First-principles data

crystal  symmetry  system  functional  remark  result  lab value
Nb2WAlC2  P63mc  Fe substituting for Al, 1 in 8  r2SCAN+rVV10  doubtful  substitution energy 0.9 eV  -
Hf3Zr3NiBi2  P31m  neutral V(Zr), periodic cell with 27 atoms  optB88-vdW  -  density of states within about 0.4 eV of the Fermi energy 0.895 states/eV per atom  -
Sc3AgIn2  P4/mmm  -  rMS-RPBEl  doubtful: it includes the strain energy of another functional's geometry  heat of formation -0.5 eV/atom  -
(11-20)-oriented RbZnP surface  P-6m2  film 12.2 angstroms in thickness  SG4  -  calculated minimum direct energy gap 1.285 eV  -
(1 1 0)-oriented RuCo2Al surface  Fm-3m  film 4.1 angstroms in thickness  PBEsol+SOC  -  density of states within about 0.2 eV of the Fermi energy 1.176 states/eV per atom; largest atomic spin magnetic moment 1.085 μB; maximum magnitude of the site-projected orbital moment 0.088 μB  -
(1 0 1)-oriented Fe5Ir surface  P4/mmm  film 8.0 angstroms in thickness  r2SCAN+rVV10  -  net magnetization 2.6 μB per atom  -
Zn8S4Se3Te  Pmm2  neutral V(Se) (site 2 of 2), 32 atoms per supercell, pure elements as reference  PET-MAD-S 1.6 (machine-learned potential)  -  defect formation enthalpy ΔHf 3.8 eV  -
In2GaAl2N5  I-4m2  neutral V(N) (next to 2 Al and 2 In), 50 atoms per supercell, pure elements as reference  GGA-PBEsol  -  defect formation enthalpy ΔHf 2.9 eV  -
Ca2CuO2Cl2 (calcium copper oxychloride)  I4/mmm  (1 0 0) slab, film 5.7 angstroms in thickness  HSE  -  calculated electronic band gap 0.0 eV  bulk Ca2CuO2Cl2 (I4/mmm): band gap 2.0 eV (single crystal, 77 K, scanning tunnelling spectroscopy)
Pb4Sn2S5Se  Pm  As(S) (site 1 of 5), 1 out of 20  rVV10  -  calculated electronic gap between occupied and empty levels 0.000 eV  -
Ti4NbVSi4  P4/m  -  GGA-PBEsol  doubtful: two programs disagree under PBEsol  optical extinction coefficient at a wavelength of 589 nm 2.979  -
(3 1 1)-oriented L12 MnNi3 surface  -  film 6.3 angstroms in thickness  GGA-PBEsol  -  net magnetization 1.3 μB per atom  -
Ta3W2Mo2  P-1  (010) surface, 17.9 Å film  EAM (force field)  doubtful: a label or description may not fit the structure that was computed  surface energy 2.7 J m-2  -
Pd4AuCu3  P4/mmm  Zn substituting for Cu (site 2 of 3), 1 in 12  GGA-PBEsol  -  substitution energy -1.1 eV  -
Zr2Au2In  P42/mnm  -  MACE-MPA-0 (machine-learned potential)  -  heat of formation -0.5 eV/atom  -
Ti3TaIn2  P-3m1  (11-20) surface, 9.3 Å film  GGA-PBEsol  -  surface energy 1.9 J m-2  -